First-principles data

HSE06+D3(BJ) predicts that elpasolite Cs2LiYCl6 (Fm-3m) has a theoretical energy band gap of 6.38 eV. When it is measured, the band gap is 7.5 eV (estimate from optical spectroscopy). hybrid DFT (HSE06) predicts that CoAl2O4 (Fd-3m) (remark: not the ground state) has a theoretical energy band gap of 4.83 eV. Experiment gives CoAl2O4 (Fd-3m) a band gap of 3.9 eV (powder, nanostructure, diffuse reflectance). DFT (PBE) gives Ga3As2Sb (Imm2) (biaxial ε_∥ = -1.5%, (001) plane) a theoretical energy band gap of 0.20 eV. HSE06@PBE predicts that zinc-blende Si0.5Ge0.5 (F-43m) has a theoretical energy band gap of 1.13 eV. In experiments on Si0.5Ge0.5 (alloy, amorphous), the optical gap is 1.43 eV (film, hydrogenated a-Si,Ge:H, about 50 at.% Ge, magnetron sputtered, Tauc plot). DFT (PBE) predicts that TiBr4 (C2/c) (+2.4% biaxial strain in the (001) plane, other dimensions held) has a theoretical energy band gap of 1.70 eV. r²SCAN+rVV10 predicts that ordered GeS0.125Se0.875 (Pm) (+2.4% biaxial strain in (001), no Poisson relaxation) has a theoretical energy band gap of 1.22 eV. HSE06@PBE gives SrCaHf2O6 (I-42m) (biaxial ε_∥ = -3.6%, (001) plane) a theoretical energy band gap of 6.02 eV. RPBE gives Ba2MnSnO6 (P-3m1) a theoretical energy band gap of 1.75 eV.